| Crystal | Space group | Case | experiment | Method | Theoretical energy band gap [eV] |
|---|---|---|---|---|---|
| Cu4Si2Te5Se | P1 | - | - | revPBE0 | 1.6 |
| Ta2WCu | P4/mmm | (110) surface, 11.5 Å film | - | r2SCAN+SOC | 0.0 |
| trigonal ScY<sub>2</sub>N<sub>3</sub> | P-3m1 | - | - | LDA | 0.0 |
| monoclinic Sb<sub>2</sub>SeTe<sub>2</sub> | C2/m | two-dimensional (2D) nanosheet, 1-layer-thick film | bulk Sb2SeTe2 (R-3m): band gap = 0.34 eV (296 K, optical transmission) | r2SCAN+D3(BJ) | 0.9 |
| FeZn2 | I41/amd | - | - | HSE06 | 0.0 |
| SrScP | - | (100) film, about 10 Å thick (on the ordered crystal's own axes) | - | HSE06 | 0.0 |
| hexagonal caesium hydride (CsH) | P6<sub>3</sub>/mmc | (10-10)-oriented surface, 7.4 Å thick | CsH (Fm-3m): band gap = 4.4 eV (at zero pressure) | LDA | 1.5 |
| hexagonal Al<sub>3</sub>Ga<sub>2</sub>PdMg<sub>3</sub> | P-62m | (10-10)-oriented surface, 5.9 Å thick | - | HLE17 | 0.0 |
| orthorhombic VAgK<sub>2</sub>S<sub>4</sub> | Fddd | (010)-oriented surface, 9.6 Å thick | - | HSE06 | 1.6 |
| orthorhombic Cd<sub>2</sub>BeO<sub>3</sub> | Cmc2<sub>1</sub> | - | - | HSE06 | 2.2 |
| MoRh2Al | P4/mmm | (110) surface, 6.0 Å film | - | v2-sregTM | 0.0 |
| orthorhombic Ni<sub>5</sub>Ge | Cmmm | (100)-oriented surface, 5.3 Å thick | - | HSE06 | 0.0 |
| CrTi2ZrN4 | R3m | (11-20) surface, 6.1 Å film | - | HISS | 0.0 |
| tetragonal Cs<sub>2</sub>TeCl<sub>4</sub>I<sub>2</sub> | I4/mmm | (101)-oriented surface, 6.3 Å thick | - | HSE06 | 3.0 |
| rhombohedral CuAg<sub>2</sub>Co | R3m | (11-20)-oriented surface, 4.1 Å thick | - | HSE06 | 0.0 |
| hexagonal Ir<sub>3</sub>VCa<sub>2</sub> | P6<sub>3</sub>/mmc | (10-10)-oriented surface, 14.2 Å thick | - | HSE06 | 0.0 |
| triclinic ScSe<sub>2</sub> | P-1 | two-dimensional (2D) nanosheet, 1-layer-thick film | - | r2SCAN+D3(BJ) | 1.9 |
| tetragonal Ni<sub>4</sub>YAs<sub>2</sub> | P4<sub>2</sub>/mnm | (001)-oriented surface, 7.5 Å thick | - | SOGGA | 0.0 |
| BiAuO<sub>2</sub> | - | slab cut parallel to the (001) plane, thickness t ≈ 12 Å (ordered-cell indices), Y substitution at the outermost Bi sites | - | HISS | 2.9 |
| CuHfSc<sub>2</sub> | - | slab cut parallel to the (110) plane, thickness t ≈ 9 Å (ordered-cell indices), Ag substitution at the outermost Cu sites | - | PBEsol | 0.0 |
| rhombohedral ZrHf<sub>2</sub>N<sub>2</sub> | R3m | (11-20)-oriented surface, 9.6 Å thick | - | vdW-DF-cx | 0.0 |
| Zr3Ti2Zn | P4/mmm | - | - | HSE06 | 0.0 |
| hexagonal Au<sub>5</sub>Sc | P-62m | - | - | HSE06 | 0.0 |
| orthorhombic IrRu<sub>2</sub>W | Cmcm | - | - | r2SCAN+SOC | 0.0 |
| SrGe2P2 | R-3m | - | - | rev-vdW-DF2 | 0.0 |
| orthorhombic CoTi | Pnma | (100)-oriented surface, 10.4 Å thick | bulk CoTi (Pm-3m): band gap = 0 eV (a metal, no gap) | HSE06 | 0.0 |
| Ga2Se5 | C2/m | sheet, 1 layer | - | HSE06+D3 | 2.3 |
| LaNiAl4Ge2 | R-3m | - | - | HSE06 | 0.0 |
| Cu2HfS3 | P21/m | (100) surface, 18.1 Å film | - | HSE12s+SOC | 1.6 |
| orthorhombic Cu<sub>2</sub>BaTe<sub>2</sub> | Pnma | (010)-oriented surface, 6.6 Å thick | - | HSE06 | 1.7 |
| ZnIn2SeS3 | Cm | - | - | B1WC | 2.2 |
| monoclinic RuLa<sub>3</sub>Te | C2/m | (010)-oriented surface, 6.5 Å thick | - | HSE06 | 0.0 |